Ga2AsBi (#160), (11-20) surface, 8.4 Å film
functional: revPBE
IP: 4.2 eV

CaBr2 (calcium dibromide), neutral V_{Br} in a sheet, 36-atom cell
functional: HSE06
remark: doubtful
IP: 4.5 eV

W2Mo2S5Se3 (#8), freestanding sheet, 2 layers
functional: PBE
remark: doubtful
IP: 4.9 eV

zincblende gallium monophosphide (#216), (110) surface, 11.7 Å film
functional: WC
IP: 5.3 eV
experimental value: ionisation energy 5.95 eV ((110) face)

Mg2SnSiN4 (#82), (100) surface, 11.8 Å film
functional: PBEsol
IP: 5.3 eV

CaI2 (calcium diiodide) (#58), (001) surface, 13.7 Å film
functional: r²SCAN
IP: 6.4 eV

Sb2SSeTe, neutral V_{Se} in a sheet, 35-atom cell
functional: PBE
remark: doubtful
IP: 5.1 eV

tiemannite (mercury(II) selenide), (110) surface, 13.1 Å film
functional: r2SCAN+D3(BJ)
IP: 5.4 eV
experimental value: HgSe (F-43m): ionisation energy 5.8 eV (photoelectric threshold)

Ge4S2SeTe (#8), (010) surface, 9.9 Å film
functional: PBE
IP: 4.9 eV

GaAlInP3 (P3m1), (11-20) surface, 7.9 Å film
functional: PBEsol
IP: 5.5 eV

Bi2Te2Se (#166), freestanding sheet, 1 layer
functional: HSE06@PBE
IP: 5.7 eV

AgBiSCl2 (Cmcm), (100) surface, 4.0 Å film
functional: PBE
IP: 6.5 eV

InAl2PAs2 (#44), (100) surface, 6.1 Å film
functional: PBE
IP: 5.3 eV

GaS (gallium monosulfide) (#166), freestanding sheet, 1 layer
functional: PBE+D3(BJ)
IP: 6.2 eV
experimental value: GaS (P63/mmc): ionisation energy 6.5 eV

ordered CdS0.6Se0.4 (#160), (11-20) surface, 6.4 Å film
functional: PBE
IP: 5.8 eV

BiSc3Se2Te4, freestanding sheet
functional: PBE+SOC
remark: doubtful
IP: 5.5 eV

Al3N2As (#44), (100) surface, 4.9 Å film
functional: PBE
IP: 5.1 eV

GeAsSe, freestanding sheet
functional: HSE06
IP: 6.2 eV

wurtzite cadmium(II) sulfide, (11-20) surface, 10.5 Å film
functional: LDA
IP: 6.3 eV
experimental value: CdS (P63mc): ionisation energy 7.21 eV

corundum-type indium sesquioxide, (0001) surface, 14.6 Å film
functional: PBEsol
IP: 6.4 eV
experimental value: In2O3 (Ia-3): ionisation energy 8.15 eV

Bi2Sb4Se9, freestanding sheet
functional: r2SCAN+rVV10
IP: 5.7 eV

niningerite (magnesium monosulfide), (001) surface, 7.8 Å film
functional: PBEsol
IP: 5.6 eV

AlAs (aluminium arsenide), (10-10) slab, about 14 Å thick
functional: PBE+D3(BJ)
IP: 5.4 eV

In2Sb6Se6TeS5, freestanding sheet
functional: HSEsol
remark: doubtful
IP: 5.7 eV

ordered InTe0.5Se0.5 (#8), freestanding sheet, 1 layer
functional: r2SCAN+D3(BJ)
remark: doubtful
IP: 5.9 eV

delafossite AgAlO2 (R-3m), (11-20) surface, 5.8 Å film
functional: PBE
IP: 5.3 eV

ordered Mg0.5Cd0.5S (#156), (11-20) surface, 4.1 Å film
functional: r²SCAN
IP: 6.7 eV

layered lithium niobite, (11-20) surface, 5.8 Å film
functional: r²SCAN
IP: 2.7 eV

MgSiP2 (magnesium silicon diphosphide) (#33), (010) surface, 4.0 Å film
functional: HSE06@PBE
IP: 6.4 eV

ordered Hf0.5Zr0.5Se2 (#119), (100) surface, 10.5 Å film
functional: LAK
IP: 6.0 eV

Li2HfO3 (C2/c), (010) surface, 13.4 Å film
functional: rSCAN
IP: 5.8 eV

ZnTe, (10-10) film, about 7 Å thick, with S for the outermost Te
functional: PBEsol
IP: 5.8 eV